Calculated properties

According to GGA-PBEsol, rhombohedral Cd4ZnS2Se3 [R3m, rhombohedral] ((0001) plane strained biaxially by -1%) (remark: without LO-TO splitting) has a top zone-centre optical mode of 295 cm^-1.
According to revPBE0, orthorhombic KRb2CsH4 [Cmmm, orthorhombic] (remark: without LO-TO splitting) has a top zone-centre optical mode of 716 cm^-1.
According to GGA-PBEsol, full-Heusler SnCo2Sc (+3% biaxial (001) strain at constant perpendicular cell length) (remark: without LO-TO splitting) has a top zone-centre optical mode of 253 cm^-1.
According to vdW-DF-C09, orthorhombic Cu2LiTlBr4 [I222, orthorhombic] (remark: without LO-TO splitting) has a top zone-centre optical mode of 310 cm^-1.
At the r²SCAN level, gamma-Ge3N4 (ε_[001] = +1%, uniaxial) (remark: without LO-TO splitting) shows a top zone-centre optical mode of 848 cm^-1. In experiments on unstrained Ge3N4 (Fd-3m), the highest zone-centre phonon is 854 cm⁻¹ (polycrystal, Raman).
According to HSE, tetragonal SnSe3 [P4/mmm, tetragonal] (remark: without LO-TO splitting) has a top zone-centre optical mode of 175 cm^-1.
At the GGA-PBEsol level, orthorhombic Sn2Si2CGe3 [Amm2, orthorhombic] (at 8 gigapascals) (remark: without LO-TO splitting) shows a top zone-centre optical mode of 553 cm^-1.
At the PET-OMAD-S (machine-learned potential) level, orthorhombic WGe5C6 [C222, orthorhombic] (at 6 gigapascals) (remark: without LO-TO splitting) shows a top zone-centre optical mode of 801 cm^-1.
At the PET-OMat-S (machine-learned potential) level, orthorhombic VK2Br3F [Immm, orthorhombic] (fixed K2VCl3F cell) (remark: without LO-TO splitting) shows a top zone-centre optical mode of 407 cm^-1.
According to r²SCAN, Pb2C [I-4m2] (remark: without LO-TO splitting) has a top zone-centre optical mode of 520 cm^-1.
At the PET-OMat-S (machine-learned potential) level, CuAg [P6/mmm] (on the lattice of CuIn) (remark: without LO-TO splitting) shows a top zone-centre optical mode of 176 cm^-1.
At the GGA-PBEsol level, SnGe2Si2 [R3m] (remark: without LO-TO splitting) shows a top zone-centre optical mode of 383 cm^-1.
At the GGA-PBEsol level, monoclinic Sn3CdPb2Se6 [C2/m, monoclinic] (remark: without LO-TO splitting) shows a top zone-centre optical mode of 151 cm^-1.
According to r²SCAN, tetragonal Cu2NiNb [P4mm, tetragonal] (remark: without LO-TO splitting) has a top zone-centre optical mode of 258 cm^-1.
According to SevenNet-0 (machine-learned potential), cubic BiAu4Ca4Sb3 [P-43m, cubic] (remark: without LO-TO splitting) has a top zone-centre optical mode of 154 cm^-1.
According to MACE-MPA-0 (machine-learned potential), BaAg2SnS4 [I222] (-2.4% uniaxial strain along [010]) (remark: without LO-TO splitting) has a top zone-centre optical mode of 324 cm^-1.